When TiNiIn (space group P63/mmc) (on the lattice of TiPtIn) is calculated with r²SCAN, the net moment is 0.3 μB per atom.
We ran r²SCAN on LaBi2O4Br (space group P4/mmm, #123) (uniaxial strain ε = -0.8% along [100]) and found that its lattice constant c is 9.419 Å, its density is 7.857 g/cm³, its mean distance to the nearest neighbour is 2.438 Å, its shortest distance from Bi to its first shell of neighbours is 2.244 Å, its longest distance from Bi to its first shell of neighbours is 2.256 Å and its mean transverse strain is 0.263 %.
When GeSe (space group R-3m, #166) is calculated with rVV10 (remark: doubtful: it relaxed to a cell whose proportions differ from the given one's by over 8%), the volume is 25 Å³ per atom. When GeSe (Pnma) is measured, the volume is 22.57 Å³/atom (diffraction).
We ran HSE06 on Ba2IrH5 (space group I4mm, #107) (remark: without LO-TO splitting) and found that its top optical phonon is 1964 cm⁻¹.
When AgIn2PSe2 (space group I-4m2, #119) is calculated with HSE06, the volume is 27 Å³ per atom.
When Ti3Mo (space group Cmmm) is calculated with MS-PBEl, the density of states within about 0.2 eV of the Fermi level is 1.413 states/eV per atom.
When ordered SrS0.5Se0.5 (space group R3m, #160) is calculated with PET-OMat-S+D3(BJ) (machine-learned potential), the mean lattice thermal conductivity at 300 K is 4.926 W/(m K), the lattice thermal conductivity across the c axis at 300 K is 4.875 W/(m K), the lattice thermal conductivity along the c axis at 300 K is 5.027 W/(m K) and the mean lattice thermal conductivity at 300 K with a single isotope of each element is 5.005 W/(m K).
When lonsdaleite (C) (space group P63/mmc, #194) is calculated with GGA-PBEsol, the volume is 6 Å³ per atom. Experimentally, it has a volume of 5.66 Å³/atom (diffraction).
We ran HSE06 on LaAl2B2 (space group P-3m1) (on the lattice of LaAl2C2) and found that its density of states within about 0.2 eV of the Fermi level is 0.321 states/eV per atom.
We ran r2SCAN+D4 on BeHgZnS3 (space group Imm2, #44) (biaxially strained by +0.75% in the (100) plane) (remark: without LO-TO splitting) and found that its top optical phonon is 543 cm⁻¹.
We ran WC on Ca4GeP (space group P4/mmm, #123) and found that its computed band gap is 0.0 eV.
When YNbN2 (space group R-3m) is calculated with optB88-vdW, the computed band gap is 0.0 eV.
When AuSn (space group I4/mmm, #139) is calculated with PET-MAD-S 1.6 (machine-learned potential), the volume is 23 Å³ per atom. As measured, AuSn (P63/mmc) has a volume of 22.35 Å³/atom (diffraction).
When HgIn4As4S (space group R3m, #160) is calculated with MACE-MPA-0 (machine-learned potential), the elastic constant C44 is 16.84 GPa, the Poisson's ratio (Hill average) is 0.333, the longitudinal speed of sound in a polycrystal is 3.686 km/s, the transverse speed of sound in a polycrystal is 1.843 km/s and the elastic Debye temperature is 199.4 K.
We ran rVV10 on Ca2PdAgP2 (space group P-6m2) and found that its volume is 21 Å³ per atom.
We ran HSE06+D3(BJ) on Hf2SeS3 (space group P-3m1) and found that its computed band gap is 1.5 eV.
When CaPt4Ag (space group F-43m) is calculated with GGA-PBEsol (remark: without LO-TO splitting), the top optical phonon is 251 cm⁻¹.
When TiMoAu (space group P4/nmm, #129) (in the TiNbAu lattice) is calculated with LDA, the density of states within about 0.2 eV of the Fermi level is 0.589 states/eV per atom.
When NaLuPo2 (space group R-3m, #166) (uniaxially strained by +2.4% along [11-20], zero transverse strain) is calculated with r²SCAN, the energy relative to the unstrained cell is 3.689 meV/atom and the uniaxial stress, positive in tension is 1.455 GPa.
When Y2LaInO (space group P4/mmm, #123) is calculated with HSEsol, the density of states within about 0.2 eV of the Fermi level is 0.563 states/eV per atom.
We ran r2SCAN+D3(BJ)+SOC on stannite Cu2CdSnSe4 and found that its energy of formation is -0.4 eV per atom.
When InGa2As2Sb (space group Cm) is calculated with r2SCAN+rVV10+SOC, the volume is 26 Å³ per atom.
When Y2Ga2AlN5 (space group R-3m, #166) (in the Y2Sc2AlN5 lattice) is calculated with HSE06, the mean distance to the nearest neighbour is 2.252 Å and the mean distance from the Ga site to its 6 nearest neighbours is 2.238 Å.
We ran HSE06 on ordered Sn0.4Ge0.6 (space group Imma, #74) (remark: doubtful: it includes the strain energy of another functional's geometry) and found that its energy of formation is 0.1 eV per atom.